Computed values

| Formula | Space group | System | Theory | Remark | Result | observed |
|---|---|---|---|---|---|---|
| trigonal S1 Se2 Sr3 | #164 | uniaxially strained by +1% along [1-100] | HSE06 | - | calculated minimum vertical band gap 3.716 eV; strain energy 0.626 meV atom⁻¹; uniaxial stress (tension positive) 0.679 GPa | - |
| monoclinic As1 Cd2 P3 Si2 | #5 | - | DD-r2SCANH | - | calculated minimum vertical band gap 2.001 eV | - |
| rhombohedral Ca2 S1 Te4 Zn3 | #160 | - | RS-DDH | - | calculated minimum vertical band gap 2.220 eV | - |
| rhombohedral As1 Cd1 Ga1 S1 | #160 | ε_biax = +2% in the (0001) plane | evGW0@PBEsol | - | calculated minimum vertical band gap 1.272 eV | - |
| rhombohedral cadmium zinc sulfide (CdZn₃S₄) | #160 | - | HSE06 | - | calculated minimum vertical band gap 2.682 eV | Cd0.25Zn0.75S (alloy, P63mc): band gap 3.2 eV (film, optical absorption) |
| orthorhombic As1 N3 Zn2 | #36 | - | rev-vdW-DF2 | - | calculated minimum vertical band gap 1.744 eV | - |
| beta-YDS | #12 | ε_biax = +2% in the (001) plane | HSE06 | - | calculated minimum vertical band gap 6.361 eV | - |
| bct elemental silicon | #139 | - | HSE06 | - | calculated minimum vertical band gap 0.978 eV | Si (phase not stated): smallest direct gap 3.4 eV (4 K) |
| ZnGeP2 | P-4m2 | +1% biaxial strain in the (001) plane | HSE06 | - | calculated minimum vertical band gap 1.100 eV | unstrained ZnGeP2 (chalcopyrite, I-42d): smallest direct gap 2.34 eV (298 K, at Gamma) |
| rhombohedral barium lanthanum oxide (Ba₃La₄O₉) | #146 | - | r2SCAN+D3(BJ)-ATM | - | calculated minimum vertical band gap 3.328 eV | - |
| Ag2HfWO6 | R-3 | - | r2SCAN | - | calculated minimum vertical band gap 2.051 eV | - |
| cubic H (hydrogen) | #205 | pressure: 4 GPa | RS-DDH | - | calculated minimum vertical band gap 14.12 eV | H2 (solid, P63/mmc) at ambient pressure: band gap 15.0 eV (solid molecular hydrogen) |
| cubic francium palladium hydride (Fr₂PdH₆) | #225 | pressure: 3 GPa | HSE06 | - | calculated minimum vertical band gap 4.176 eV | - |
| orthorhombic As1 B1 In1 P1 | #25 | - | HSE06 | doubtful | calculated minimum vertical band gap 0.647 eV | - |
| rhombohedral potassium niobium oxide | - | ε_biax = -1% in the (11-20) plane | HSE12s | - | calculated minimum vertical band gap 4.733 eV | - |
| Cd4Bi6O13 | Amm2 | - | LDA | - | calculated minimum vertical band gap 1.773 eV | - |
| chalcopyrite copper aluminium diselenide | #122 | - | DD-PBE0 | - | calculated minimum vertical band gap 2.099 eV | band gap 2.65 eV |
| HfPbGe2O8 | P2/m | - | DD-r2SCANH | - | calculated minimum vertical band gap 2.810 eV | - |
| hexagonal Lu₂O₂S (lutetium oxysulphide) | #194 | - | HSE06 | - | calculated minimum vertical band gap 4.081 eV | Lu2O2S (P-3m1): optical gap 4.48 eV (at an unstated temperature, by diffuse reflectance, on a powder) |
| Na2SnGeI6 | R3 | - | HISS | doubtful: this method may have relaxed the cell to another structure than the given one | calculated minimum vertical band gap 2.799 eV | - |
| MgZrN2 | R-3m | - | MGGAC | - | calculated minimum vertical band gap 2.716 eV | - |
| Au2Al2S2TeSe | P1 | - | B3PW91 | - | calculated minimum vertical band gap 3.136 eV | - |
| BaCdAsH | P4/nmm | - | DD-RSH-CAM | - | calculated minimum vertical band gap 1.448 eV | - |
| trigonal Ga1 H1 P1 Rb1 | #156 | - | TASK | - | calculated minimum vertical band gap 2.994 eV | - |